Computed values

At the optPBE-vdW level, Mo2W2Si7Ge (space group I4mm, #107) (under an applied pressure of 1.5 GPa) shows a volume of 14.0 Å³/atom.

At the r²SCAN+SOC level, TaN (space group Cmcm) shows a volume of 10.7 Å³/atom. In experiments on TaN (P6/mmm), the volume is 11.28 Å³/atom (diffraction).

At the PBE0 level, CuMgF4 (space group P2_1/c, #14) shows a volume of 11.3 Å³/atom.

At the PBE0 level, Sr4ZnCdBi4 (space group Cm) (+3.6% biaxial strain in the (001) plane) shows a volume of 35.8 Å³/atom.

At the N12-SX level, V (space group Im-3m, #229) (relaxed from R-3m) shows a volume of 13.2 Å³/atom. Measurements on it find a volume of 13.82 Å³/atom (diffraction).

At the r2SCAN level, GaInCu2 (space group P4/mmm, #123) shows a volume of 15.3 Å³/atom.

According to MACE-MPA-0 (machine-learned potential), Zn4As2IBr (space group I-4, #82) has a volume of 27.4 Å³/atom.

According to PBEsol, Co3N (space group P6322) has a volume of 9.2 Å³/atom.

According to PBEsol, MgNaRb2F6 (space group Fm-3m, #225) has a volume of 15.2 Å³/atom.

According to WC, Y3Au2In (space group P4/mmm) has a volume of 23.2 Å³/atom.

According to WC, AlY2InN4 (space group I-4, #82) has a volume of 15.3 Å³/atom.

According to PBEsol, OsBa2H6 (space group Fm-3m, #225) has a volume of 14.1 Å³/atom.

According to MACE-MPA-0 (machine-learned potential), CoV3Hf2 (space group R-3m, #166) has a volume of 15.6 Å³/atom.

At the r2SCAN level, zinc-blende ZnO ((110) biaxial strain, ε = +1.6%) shows a volume of 12.1 Å³/atom. In the lab, unstrained ZnO (P63mc) shows a volume of 11.90 Å³/atom (293 K, diffraction).

At the PBEsol level, Cu3KO2 (space group P-3m1, #164) shows a volume of 18.2 Å³/atom.

At the SevenNet-l3i5 (machine-learned potential) level, LuKTe2 (space group R-3m, #166) shows a volume of 35.2 Å³/atom.